{"compound": "LiAgFe2Te4", "space_group": "P222", "method": "r2SCAN+rVV10", "V/N [Å³ per atom]": 28.3}
{"compound": "Sr2IrNbO6", "space_group": "P21/c", "method": "DFT (r2SCAN)", "V/N [Å³ per atom]": 12.6}
{"compound": "antiperovskite Ni3CdC", "space_group": "Pm-3m", "method": "DFT (r2SCAN)", "V/N [Å³ per atom]": 11.2}
{"compound": "TlBi3O4I2", "space_group": "Amm2", "method": "r2SCAN+rVV10", "V/N [Å³ per atom]": 22.6}
{"compound": "CoAlO3", "space_group": "R32", "system": "spin polarization neglected", "method": "r2SCAN+U", "V/N [Å³ per atom]": 8.5}
{"compound": "Sr2Fe4GeP3", "space_group": "Amm2", "method": "DFT (r2SCAN)", "V/N [Å³ per atom]": 18.1}
{"compound": "wurtzite MgS", "space_group": "P63mc", "measured": "MgS (Fm-3m): volume 17.61 Å³/atom (diffraction)", "method": "r2SCAN+rVV10", "V/N [Å³ per atom]": 22.5}
{"compound": "Ti5As6", "space_group": "P-31c", "method": "DFT (r2SCAN)", "V/N [Å³ per atom]": 18.8}
{"compound": "PtSnBr6", "space_group": "R-3", "method": "vdW-DF-cx", "V/N [Å³ per atom]": 28.7}
{"compound": "Na2PbO3", "space_group": "Immm", "method": "DFT (r2SCAN)", "V/N [Å³ per atom]": 12.6}
{"compound": "Ta3Mo2Ni2C3", "space_group": "I4/mmm", "method": "DFT (r2SCAN)", "V/N [Å³ per atom]": 12.1}
{"compound": "LuPt2BeSi", "space_group": "P4/nmm", "method": "DFT (r2SCAN)", "V/N [Å³ per atom]": 15.6}